First-principles data

Q: What does r2SCAN+rVV10 give for NaVS2 (Cm, monoclinic)?
A: The volume is 17.7 Å³ per atom.
Experimentally, NaVS2 (R3m) has a volume of 16.98 Å³/atom (diffraction).

Q: What does r2SCAN+rVV10 give for KBr3 (Pnma, orthorhombic)?
A: The volume is 31.5 Å³ per atom.

Task: estimate the HSE06 hybrid DFT result for Sc2Ti2O5Se2 (I4/mmm, tetragonal).
Answer: magnetic moment 0.00 μB per atom

Q: What does HSE06 hybrid DFT give for Ba2InPaO6 (Fm-3m, cubic)?
A: The calculated band gap is 5.23 eV.

Q: What does r2SCAN+rVV10 give for Cs2LiThBr6 (R-3m, rhombohedral)?
A: The largest atomic moment is 0.28 μB, the magnetisation is 0.00 T and the lead of parallel spins over the best other order is -2 meV per magnetic atom.

Task: estimate the r2SCAN meta-GGA result for LiTaTeO6 (R3, rhombohedral).
Answer: density 6.71 g/cm³ and cohesive energy 5.29 eV/atom

Q: What does PET-OMATPES, in a cluster expansion on structures that the potential relaxed and DFT didn't give for Mn3Ir4 (I4/mmm) (pair: Ir Mn)?
A: The ordering energy by a learned potential's cluster expansion is 58 meV per atom.

Q: What does r2SCAN meta-GGA give for LiScPtSn (F-43m, cubic)?
A: The formation energy is -1.00 eV per atom.

Task: estimate the r2SCAN meta-GGA result for SrHg2 (P6/mmm, hexagonal).
Answer: shear modulus 15 GPa and Young's modulus 41 GPa

Task: estimate the r2SCAN+rVV10 result for CrVO4-type TlPO4.
Answer: shear modulus 38 GPa and Young's modulus 97 GPa

Task: estimate the r2SCAN+rVV10 result for Cu2Al2SeS3 (C2, monoclinic).
Answer: formation energy -0.91 eV per atom

Q: What does r2SCAN+rVV10 give for Au2HfCl4F2 (Fmmm, orthorhombic)?
A: The magnetic moment is 0.00 μB per atom.

Task: estimate the DFT (PBE) result for K2PbO3 (Cmc21, orthorhombic).
Answer: density 4.74 g/cm³, energy above competing phases -39 meV/atom and cohesive energy 3.57 eV/atom

Q: What does r2SCAN meta-GGA give for ErAl3C3 (P63/mmc, hexagonal)?
A: The density is 5.48 g/cm³ and the energy above competing phases is -115 meV/atom.

Q: What does r2SCAN meta-GGA give for Li3Sc3As4 (R-3m, rhombohedral)?
A: The calculated band gap is 0.00 eV.

Q: What does r2SCAN meta-GGA give for (H3O)CoBr3 (P21, monoclinic)?
A: The magnetic moment is 0.00 μB per atom.

Q: What does r2SCAN meta-GGA give for Cs2KTlF6 (Fm-3m, cubic)?
A: The calculated least direct gap is 4.80 eV.

Q: What does r2SCAN+U give for Mg3MnO4 (Pm-3m)?
A: The shear modulus is 110 GPa and the Young's modulus is 268 GPa.

Task: estimate the r2SCAN meta-GGA result for Ba3MnO4 (Fm-3m, cubic).
Answer: formation energy -2.23 eV per atom

Q: What does G0W0@r2SCAN, before the exciton give for Cs2(N3)Br (P4/mmm, tetragonal)?
A: The calculated band gap by G0W0, before the exciton is 6.80 eV.

Task: estimate the r2SCAN meta-GGA result for BaCu2ZrSe4 (C2/m, monoclinic).
Answer: electronic permittivity by r2SCAN 10.63

Q: What does r2SCAN meta-GGA give for Lu2HfO5 (P-1, triclinic)?
A: The formation energy is -3.84 eV per atom.

Q: What does r2SCAN+D4 give for C3H3S2I (Fmm2)?
A: The formation energy is 0.07 eV per atom.

Task: estimate the r2SCAN+D4 result for SiH4 (I-42m, tetragonal).
Answer: volume 12.9 Å³ per atom

Task: estimate the r2SCAN+rVV10 result for SO2 (Aea2).
Answer: shear modulus 6 GPa and Young's modulus 16 GPa

Task: estimate the r2SCAN+rVV10 result for TaSiTe (P4/nmm, tetragonal).
Answer: density 8.88 g/cm³, cohesive energy 5.65 eV/atom and states at Fermi level 0.386 per eV per atom

Q: What does r2SCAN meta-GGA give for SbAs (R3m, rhombohedral)?
A: The formation energy is 0.00 eV per atom.

Task: estimate the HSE06 hybrid DFT result for Cs2SeBr6 (P-3m1, trigonal).
Answer: calculated least direct gap 2.76 eV

Task: estimate the r2SCAN+U result for Na3Li5Fe4O12 (P1, triclinic).
Answer: formation energy -1.76 eV per atom

Task: estimate the PBE+U result for Mn5Nb2O12 (R-3, rhombohedral).
Answer: volume 11.6 Å³ per atom

Q: What does r2SCAN+D3 give for Sb2(NH3)NHCl12 (P1, triclinic)?
A: The formation energy is -0.60 eV per atom.

Task: estimate the HSE06 hybrid DFT result for LuBi(BO3)2 (P-1, triclinic).
Answer: calculated least direct gap 5.74 eV